Simulation summary

BiSI [No. 62] by r2SCAN+rVV10 => theoretical Kane energy E_P of the lowest direct interband transition 0.63 eV, theoretical blueshift of the optical absorption onset from the electronic band gap 0.22 eV
MgS (magnesium sulfide) [No. 216] by r2SCAN+rVV10 => average volume per atom 22.5 Å3/atom; vs measured: MgS (Fm-3m): volume = 17.61 Å³/atom (diffraction)